HSE06 hybrid DFT run on InAsO4 (indium arsenate) (space group I-4) finished: calculated band gap = 4.78 eV
HSE06 hybrid DFT run on Ga8SbAs7 (space group F-43m) finished: calculated band gap = 0.86 eV
HSE06 hybrid DFT run on Nd2MgGeO6 (space group P21/c) (remark: 4f levels left out) finished: calculated band gap = 6.60 eV
HSE06 hybrid DFT run on (AsF5)15(COF4) (space group Cm) finished: calculated band gap = 5.75 eV
HSE06 hybrid DFT run on PbB2O4 (lead metaborate) (space group Pccn) finished: calculated band gap = 4.71 eV
HSE06 hybrid DFT run on Cu2CdGeTeS3 (space group Cm) finished: calculated band gap = 1.20 eV
r2SCAN meta-GGA run on LiInO2 (lithium indium oxide) (space group Pmm2) finished: calculated band gap = 2.03 eV [lab value: LiInO2 (tetragonal, I41/amd): band gap = 4.0 eV (powder, UV-vis diffuse reflectance)]
HSE06 hybrid DFT run on AlTaN2 (space group P63mc) finished: calculated band gap = 1.11 eV
r2SCANh run on corundum-type Mg4Ta2O9 (space group P-3c1) finished: calculated band gap = 5.77 eV
r2SCANh run on Sr4YBiSe4 (space group I4/m) finished: calculated band gap = 1.74 eV
HSE06 hybrid DFT run on HfPdGe (space group F-43m) finished: calculated band gap = 0.79 eV
DFT (PBEsol) run on KZr2O2N (space group P6_3mc) finished: calculated band gap = 0.08 eV
r2SCAN meta-GGA run on full-Heusler Fe2NbAl (space group Fm-3m) finished: calculated band gap = 0.60 eV
r2SCAN meta-GGA run on Mn2FeRu5 (space group P4/mmm) finished: calculated band gap = 0.00 eV
HSE06 hybrid DFT run on Hf7AsO16 (space group P1) finished: calculated band gap = 3.43 eV
vdW-DF-cx run on W2P (space group P4/nmm) finished: calculated band gap = 0.00 eV